At the r2SCAN+rVV10 level, barium copper scandium telluride (BaCuScTe3) in Cmcm (remark: without LO-TO splitting) shows a highest-frequency Γ mode without LO–TO splitting of 216 cm^-1. At the HSE level, CuBO2 in Cc (remark: without LO-TO splitting) shows a highest-frequency Γ mode without LO–TO splitting of 1407 cm^-1. According to r²SCAN, indium gallium selenide (InGa3Se6) in P1 (remark: without LO-TO splitting) has a highest-frequency Γ mode without LO–TO splitting of 283 cm^-1. According to HSE, cesium titanium oxide (Cs2Ti6O13) in C2/m (remark: without LO-TO splitting) has a highest-frequency Γ mode without LO–TO splitting of 909 cm^-1. At the r²SCAN level, zirconium monohydrogen phosphate in I41cd (remark: without LO-TO splitting) shows a highest-frequency Γ mode without LO–TO splitting of 3633 cm^-1. According to r²SCAN, calcium magnesium gallium nitride (CaMg2Ga2N4) in Cm (remark: without LO-TO splitting) has a highest-frequency Γ mode without LO–TO splitting of 750 cm^-1. At the r2SCAN+rVV10 level, RbGeBr3 in R3m (remark: without LO-TO splitting) shows a highest-frequency Γ mode without LO–TO splitting of 146 cm^-1. At the r²SCAN level, lithium fluoride in R3m (remark: without LO-TO splitting) shows a highest-frequency Γ mode without LO–TO splitting of 643 cm^-1. Experiment gives LiF (Fm-3m) a highest zone-centre phonon of 305.2 cm⁻¹. According to r²SCAN, SrCaIBr3 in P21 (remark: without LO-TO splitting) has a highest-frequency Γ mode without LO–TO splitting of 185 cm^-1. At the r²SCAN level, cesium bismuth rhenium oxide (Cs2BiReO6) in R3 (remark: without LO-TO splitting) shows a highest-frequency Γ mode without LO–TO splitting of 886 cm^-1. At the GGA-PBE level, LuSeCl in P21/m (remark: without LO-TO splitting) shows a highest-frequency Γ mode without LO–TO splitting of 205 cm^-1. According to r²SCAN, marcasite-type ruthenium diarsenide (remark: without LO-TO splitting) has a highest-frequency Γ mode without LO–TO splitting of 303 cm^-1.